First-principles data

Crystal	Symmetry	System	Functional	Remark	Result	experiment
Ra5Nb2O10(110) surface	Cmc21	-	r2SCAN meta-GGA	-	E_surf 0.7 J/m^2	-
La2Zn17	R-3m	-	isotropic Eliashberg theory in r2SCAN	-	isotropic Eliashberg T_c (r2SCAN, SOC-corrected where applicable) 0.0 K	-
Ti5Al2C3	R-3m	(01-12) surface	r2SCAN meta-GGA	-	work function φ 4.0 eV	-
Cs2ZnTiS4	Fddd	-	HSEsol	-	magnetization M 0.0 Bohr magnetons per atom	-
NaCuO	I4/mmm	temperature: 300, carriers: holes, doping: 19	r2SCAN meta-GGA	-	AMSET peak σS² along the most favorable axis divided by σS² along the least favorable axis at equal p-type doping and 300 K 3.7; peak p-type ZT at 300 K with an assumed lattice thermal conductivity 0.07; hole deformation potential Ξ_h 0.8 eV; AMSET input high-frequency relative permittivity 4.3; AMSET input static dielectric constant ε_0 6.4; ħω_po 36 meV	-
ZnAl2GeN4	Pmn21	temperature: 300	r2SCAN meta-GGA	-	κ_L along c at 300 K (r2SCAN-BTE) 75.19 W/m-K	-
ordered Mg0.25Hg0.25Zn0.5S	I-42m	-	Boltzmann equation in r2SCAN	-	fractional contribution of intermode tunnelling to κ_ph at T = 300 K from the phonon Boltzmann equation in r2SCAN 3.00 %; ratio of the largest to the smallest principal lattice thermal conductivity at 300 K calculated with r2SCAN 1.24; smallest principal value of the lattice thermal conductivity tensor at 300 K calculated with the r²SCAN functional 3.16 W/m-K; mean relative phonon linewidth at 300 K (r2SCAN) 1.8 %; orientation-averaged phonon thermal conductivity at 300 K from r²SCAN Boltzmann transport calculations 3.67 W/m-K	-
Sc2SiSe	Cmcm	-	linear response in r2SCAN	-	r2SCAN e-ph coupling parameter λ (incl. SOC correction, if any) 0.26	-
Sr6HfO8	Fm-3m	-	Boltzmann equation in r2SCAN	-	fractional contribution of intermode tunnelling to κ_ph at T = 300 K from the phonon Boltzmann equation in r2SCAN 6.78 %; r2SCAN Boltzmann-transport lattice thermal conductivity anisotropy (highest/lowest direction) at 300 K 1.00; smallest principal value of the lattice thermal conductivity tensor at 300 K calculated with the r²SCAN functional 4.83 W/m-K; r2SCAN BTE mode-averaged phonon linewidth normalized by frequency at 300 K 2.75 %; orientation-averaged phonon thermal conductivity at 300 K from r²SCAN Boltzmann transport calculations 4.83 W/m-K	-
ordered AgInTe1.5Se0.5	C2	-	HSE06 hybrid DFT	-	calculated minimum direct band gap 0.95 eV	-
SiTe	Pnma	-	r2SCAN+D4	-	G 13 GPa; modulus of elasticity in tension 33 GPa	-
CaAg6Al6	Immm	-	r2SCAN meta-GGA	-	G 40 GPa; modulus of elasticity in tension 105 GPa	-
Ba3Nb4O12	Im-3m	-	r2SCAN, for the best-conducting or the mean polarisation	-	energy ħω_pl of the lowest plasma resonance (highest-conductivity or mean polarisation) 1.75 eV	-
Gd2SnI2	R-3m	temperature: 300, mass of: Sn, mass: 12.0	Boltzmann equation in r2SCAN+rVV10, with Sn's mass set to 12	without scattering by spins	orientation-averaged phonon thermal conductivity at 300 K from the Boltzmann transport equation using r²SCAN and a modified mass for one element 3.72 W/m-K; largest eigenvalue of κ_lat (r2SCAN, phonon BTE, T = 300 K, one element's mass altered) 5.13 W/m-K; minimum over directions of the lattice thermal conductivity κ_l at 300 K from r2SCAN Boltzmann transport with mass substitution on one element 0.89 W/m-K; lattice thermal conductivity anisotropy κ_max/κ_min at 300 K with one element's mass changed (BTE, r2SCAN) 5.77; κ_lat (avg., isotopically pure, 300 K, r2SCAN-BTE, mass of one element modified) 3.76 W/m-K; a-axis lattice thermal conductivity κ_lat at 300 K with mass substitution on one element (r2SCAN, phonon BTE) 5.13 W/m-K	-
monoclinic double perovskite Sr2MnTeO6(111) surface	-	-	r2SCAN meta-GGA	-	E_surf 1.0 J/m^2	-
NaYSe2	R-3m	temperature: 300, mass of: Y, mass: 150.4	Boltzmann equation in r2SCAN, with Y's mass set to 150.4	-	orientation-averaged phonon thermal conductivity at 300 K from the Boltzmann transport equation using r²SCAN and a modified mass for one element 3.57 W/m-K; largest eigenvalue of κ_lat (r2SCAN, phonon BTE, T = 300 K, one element's mass altered) 4.65 W/m-K; minimum over directions of the lattice thermal conductivity κ_l at 300 K from r2SCAN Boltzmann transport with mass substitution on one element 1.41 W/m-K; lattice thermal conductivity anisotropy κ_max/κ_min at 300 K with one element's mass changed (BTE, r2SCAN) 3.30; κ_lat (avg., isotopically pure, 300 K, r2SCAN-BTE, mass of one element modified) 3.61 W/m-K; mean relative phonon linewidth at 300 K (BTE, r2SCAN, one element's mass changed) 1.80 %	-
ordered SnSe0.5S0.5	P21/c	-	r2SCAN+rVV10	-	V/N 26 Å3/atom	-
CdTe	-	-	r2SCAN+rVV10	-	static k value 10	static permittivity = 10.31 (0 K, low-frequency capacitance)
In2Te2Se	Cc	-	HSE06 hybrid DFT	-	calculated minimum direct band gap 1.73 eV	-
shandite-type Co3In2S2	-	-	r2SCAN meta-GGA	-	CIELAB chroma 5; L* value 73; a* (CIE 1976 L*a*b*) 2; b* color value (+ yellow, − blue) 5; solar absorptance of a flat surface 53 %; daylight transmittance at a film thickness of 10 nm 32 %	-
K2SO3	P-3m1	-	AMSET without the carriers' screening of phonons (r2SCAN's bands fitted to HSE06's, with spin-orbit coupling)	-	electron mobility at 600 K (AMSET) 0.0 cm² V⁻¹ s⁻¹; n-type PF_max at 600 K calculated with AMSET 1.0 μW/(cm K²); Seebeck coefficient calculated with AMSET at 600 K and an electron concentration of 10¹⁹ cm⁻³ -545 μV K⁻¹; maximum n-type thermoelectric figure of merit at 600 K for an assumed κ_L 0.06; AMSET electron mobility along the second-best axis at 600 K 0.0 cm² V⁻¹ s⁻¹; polar optical phonon scattering rate of electrons in the pure crystal at 600 K 1831.5 per ps	-
Li2TiTeO6	Pnn2	-	r2SCAN+rVV10	-	E_form -2.2 eV per atom	-
Y5N4(0001) surface	P-3m1	-	r2SCAN meta-GGA	-	E_surf 1.0 J/m^2	-
FeSn3	Cmce	-	r2SCAN meta-GGA	-	V/N 23 Å3/atom	-
Zr4AuIn3	P4/mmm	-	the Boltzmann equation for a metal (r2SCAN, scaled by Ziman's formula, with PBEsol's spin-orbit correction)	-	Ziman resistivity ρ_e-ph at T = 77 K (r²SCAN plus SOC correction, if any) 4.96 μΩ·cm	-
Ti3O5	C2/m	-	r2SCAN meta-GGA	-	V/N 11 Å3/atom	volume = 10.93 Å³/atom (diffraction)
TlBaVO4	Pnma	-	r2SCAN meta-GGA	-	V/N 17 Å3/atom	volume = 17.25 Å³/atom (diffraction)
Sr2TeI2	R-3m	-	HSE06+D3	-	calculated minimum direct band gap 4.08 eV; calculated density 4.66 g/cm3; E_compound − E_competing phases 19 meV per atom	-
LaAg4Si2	Cmmm	-	r2SCAN meta-GGA	-	magnetization M 0.0 Bohr magnetons per atom	-
NaSn3Te4(201) surface	Cmmm	-	r2SCAN+rVV10	-	E_surf 0.3 J/m^2	-
AgMg2GaTe4	I-42m	-	r2SCAN+rVV10	-	r2SCAN-BTE phonon thermal conductivity at 300 K, maximised over all directions 2.57 W/m-K	-
Na2MgSiO4	Pc	-	derived from AMSET without the carriers' screening of phonons (r2SCAN's bands fitted to HSE06's, with spin-orbit coupling), and from the phonons' Boltzmann equation (r2SCAN)	-	peak p-type ZT at 900 K with the lattice thermal conductivity scaled from 300 K 0.0187	-